Task: estimate the GGA-PBEsol result for BaSr3Cu4O6 (#1).
Answer: electron band mass 0.82 m_0

Task: estimate the GGA-PBEsol result for Al_Fe in Nb6FeSn (#200) (substitution level 1/4).
Answer: lattice constant a 5.158 Å, avg. dopant–NN distance (12 neighbors) 2.904 Å and change in average atomic volume 0.982 %

Task: estimate the HSE result for the (001) surface of scheelite-type DyVO4 (t_film = 5.6 Å).
Answer: maximum local spin moment 4.908 Bohr magnetons

Task: estimate the r²SCAN result for ScIn3Ti2Zn2N2 (#69).
Answer: D_calc 6.273 g/cc, avg. NN distance r_NN 2.321 Å, lattice constant a 7.954 Å, lattice parameter b 8.926 Å, c 9.605 Å and average nearest-neighbor distance around Sc (CN = 2) 2.153 Å

Q: What does GGA-PBEsol give for neutral Pt_Ru in TaRuPt2 (#123) (calculated in a cell of 32 atoms)?
A: The density of states within about 0.4 eV of the Fermi energy is 0.473 states/eV per atom.

Q: What does LDA give for the (11-20) surface of PtNi3 (#166) (t_film = 5.2 Å) (remark: doubtful: it includes the strain energy of another functional's geometry)?
A: The surface energy γ is 2.98 J m-2.

Q: What does LDA give for a sheet of GaCl (C2/m) (4 layers)?
A: The ionization potential (IP) is 4.85 eV.

Q: What does r²SCAN give for Cl_F (site 3 of 4) in Ba2WO3F4 (#9) (substitution level 1/16) (remark: doubtful: the cell isn't fully relaxed)?
A: The energy of substitution is 2.27 eV.

Task: estimate the GGA-PBEsol result for CaGeO3 perovskite (Pnma).
Answer: lattice constant a 5.304 Å, lattice parameter b 7.454 Å and c 5.260 Å
Experimentally, CaGeO3 (Pnma) has a = 5.269, b = 7.445, c = 5.261 Å (diffraction, on the paper's own axes).

Task: estimate the GGA-PBEsol result for the (11-20) surface of ZnMoF6 (R-3) (13.0 Å film).
Answer: surface energy γ 0.48 J m-2

Task: estimate the MVS result for the (110) surface of CsCl-type ZrCo (t_film = 11.1 Å) (remark: not the ground state).
Answer: density of states within about 0.2 eV of the Fermi energy 0.635 states/eV per atom, near-E_F spin polarization 28.15 % and maximum local spin moment 1.467 Bohr magnetons

Q: What does HSE give for the (100) surface of RbCrI3 (#12) (t_film = 6.8 Å) (remark: doubtful: the cell's symmetry or starting geometry may have kept it from a lower structure)?
A: The E_vac − E_CBM is 3.18 eV.